Calculated properties

- Cs2Ag2TiS4 (space group P42/mcm), on the r2SCAN+rVV10 structure: r2SCAN0 computed band gap 3.23 eV [measured: band gap 2.44 eV (optical absorption)]
- tetragonal Mo5Si3 (space group I4/mcm): AM05 net spin moment 0.00 μB per atom
- orthorhombic Cs2CuCl4 (space group Pnma): r2SCAN+D4 ΔHf -1.68 eV atom⁻¹
- calcite (CaCO3): rVV10 bulk elastic modulus 83 GPa [measured: bulk modulus 76.8 GPa (calcite, isotropic polycrystalline average)]
- ferroelectric NaNO2: r2SCAN+rVV10 C33 79.2 GPa, C44 16.2 GPa, C66 9.0 GPa
- trigonal Ni31Si12 (space group P321): HSE06 mean atomic volume 10.6 Å³/atom [measured: volume 11.01 Å³/atom (diffraction)]
- orthorhombic LaAu (space group Pnma): SCAN mean atomic volume 27.1 Å³/atom
- zinc-blende InSb (space group F-43m): optB86b-vdW mean atomic volume 35.5 Å³/atom [measured: volume 34.12 Å³/atom (diffraction)]